DFT results

formula, space group, case, theory, result, experiment
spinel MgS₄Sc₂, -, "neutral vacancy on the Mg sublattice (V(Mg)), supercell size: 28 atoms", LDA, calculated width of the largest electronic gap close to EF 1.498 eV; calculated electronic gap between occupied and empty levels 0.000 eV, "undoped MgS4Sc2 (Fd-3m): band gap = 3.0 eV (powder, 300 K, optical)"
platinum palladium silicide PtPdSi₂, "Pmn2₁, No. 31", "(010) surface plane, 5.5 Å thick", LDA, surface energy per unit area 1.90 J m⁻², -